Simulation summary

1. ordered Ba2Sb0.25P0.75 (space group No. 38): r²SCAN+SOC volume 38 Å³ per atom
2. AuF3 (space group No. 166): GGA-PBEsol volume 18 Å³ per atom
3. spinel Hf3N4: SevenNet-0 (machine-learned potential) volume 13 Å³ per atom [measured: Hf3N4 (I-43d): volume 10.75 Å³/atom (diffraction)]
4. Ag3Ga (space group No. 221): optPBE-vdW volume 18 Å³ per atom
5. NbWMoSi6 (space group No. 42): r²SCAN volume 14 Å³ per atom
6. Ga2SbS4 (space group I4/m): HSE volume 24 Å³ per atom
7. ordered K0.5Li0.5BeSb (space group No. 164): r²SCAN volume 22 Å³ per atom
8. VNb3 (space group No. 225): PBEsol+SOC volume 16 Å³ per atom